Computed values

DFT (PBEsol) gives the neutral point defect N_{i} in anti-NiAs-type niobium nitride (cell size N_atoms = 36) a maximum host-atom displacement Δr_max of 0.640 Å. rev-vdW-DF2 gives an ultrathin sheet of Br4 Co1 Cr3 S4 in Amm2, #38 (1L) a maximum local spin moment of 2.808 Bohr magnetons. DFT (PBEsol) predicts that Al1 As1 Ga2 P2 in Imm2, #44 has a ΔE_f of -0.41 eV per atom. PBE+D3(BJ) predicts that the point defect Nb_{W} (next to 5 S and 1 Se) in S5 Se1 W3 in Cm, #8 (site fraction 1/9) has a ΔE_sub of -0.85 eV. DFT (r2SCAN) gives the neutral point defect V_{Sc} (site 1 of 2) in Ga1 In1 O6 Sc2 in R3, #146 (40-atom host supercell, chemical potentials taken from the elemental phases) a ΔE_f of 14.06 eV. DFT (PBEsol) gives the (11-20) surface of HgMgTe2 in R3m (4.6 Å film) an EA of 3.50 eV. HSE06@PBE gives the As2 Ga3 P1(100) surface in I-4m2, #119 (t_film = 4.0 Å) a calculated minimum vertical band gap of 2.261 eV. HSE06@PBE predicts that the Ge3 S2 Sn2 Te3(010) surface in Cm, #8 (t_film = 6.2 Å) has an EA of 3.98 eV. hybrid DFT (HSE06) predicts that Al3 As2 Sb1 in P3m1, #156 has a calculated maximum gap around the Fermi energy of 1.458 eV and a calculated energy gap between occupied and unoccupied states of 1.458 eV. DFT (PBEsol) gives fct iron platinum a net spin moment of 1.62 μ_B/atom. Measurements on it find a net moment of 1.7 μB/atom. DFT (PBEsol) predicts that a (001)-oriented film of Ge1 Ru1 Ti1 (about 12 Å thick, orientation given in the ordered crystal's axes, with silicon in place of the outermost titanium) has a DOS near E_F (about ±0.2 eV) of 0.484 states/eV per atom. DFT-LDA predicts that a sheet of 3R-MoS2 in R3m (1 layer) has a conduction-band effective mass of 0.46 m_e.